Computed values

| crystal | space group | functional | remark | calculated band gap [eV] | measured |
|---|---|---|---|---|---|
| tetragonal perovskite RuSrO3 | I4/mcm | HSE06 | - | 0.00 | RuSrO3 (Pnma): band gap = 0 eV (a metal, no gap) |
| BaCo3(P2O7)2 | P21/c | HSE06 | - | 4.84 | - |
| Bi3BO6 | Pnma | r²SCAN | - | 2.58 | - |
| MnFeTiP3O12 | R3c | HSE06 | - | 3.67 | - |
| SrSi6N8 | Imm2 | GW (G₀W₀@r2SCAN) | - | 5.24 | band gap = 3.6 eV (powder, diffuse reflectance edge) |
| Rb2NbNiS4 (rubidium niobium nickel sulfide) | Fddd | HSE06 | - | 2.67 | - |
| V2W5 | C2/m | r²SCAN | - | 0.00 | - |
| Ba2MnUTe6 (barium manganese uranium telluride) | I4/m | HSE06 | - | 0.00 | - |
| SrGd2O4 (strontium gadolinium oxide) | Pnma | HSE06 | - | 5.07 | - |
| Fe4Ti2O9 (iron titanium oxide) | P1 | r2SCAN+U | - | 0.79 | - |
| RbKSe5 (rubidium potassium selenide) | Cm | HSE06 | - | 1.48 | - |
| VGaAsO | P4/nmm | r²SCAN | - | 0.00 | - |
| SrCaBiI | R-3m | HSE06 | - | 2.46 | - |
| Mg3SeO6 | R-3 | HSE06 | - | 4.61 | - |
| AsS2 | P-1 | HSE06 | - | 2.32 | - |
| Ca3Al2Se6O18 | R-3c | HSE06 | - | 5.32 | - |
| Rb4AgPu3S8 | R-3m | HSE06 | - | 0.00 | - |
| MoNi4Pt3 | I4/mmm | r²SCAN | - | 0.00 | - |
| Na3Rh2VS6 (sodium rhodium vanadium sulfide) | C2/m | HSE06 | - | 2.07 | - |
| Cs2Hg2ThS5 (cesium mercury thorium sulfide) | P2/c | r2SCAN+rVV10 | - | 2.50 | - |
| La3YbCu2O8 (lanthanum ytterbium copper oxide) | P4mm | HSE06 | - | 2.20 | - |
| Na2TbInCl6 (sodium terbium indium chloride) | R3 | r2SCAN+rVV10 | 4f levels left out | 3.98 | - |
| C15H17N3O2 | P21 | r2SCAN+rVV10 | - | 3.37 | - |
| Gd2Mo4O15 (gadolinium molybdenum oxide) | P-1 | HSE06 | - | 3.81 | - |
| CrWF6 (chromium tungsten fluoride) | R-3 | HSE06 | - | 2.25 | - |
| triclinic Ca5As3O12F apatite | - | HSE06 | - | 6.23 | - |
| BaSr2Ag2Sn2 intermetallic | R-3m | r²SCAN | - | 0.00 | - |
| Zr3N2 (zirconium nitride) | R-3c | r²SCAN | - | 0.00 | - |
| TiBa5N4F2 | Amm2 | HSE06 | - | 1.56 | - |
| RbAgNpS3 (rubidium silver neptunium sulfide) | Cmcm | HSE06 | - | 2.02 | - |
| LiAgZnF4 (lithium silver zinc fluoride) | Imma | r²SCAN | - | 2.29 | - |
| Sr2ScInSe5 (strontium scandium indium selenide) | Cmc2_1 | HSE06 | - | 2.29 | - |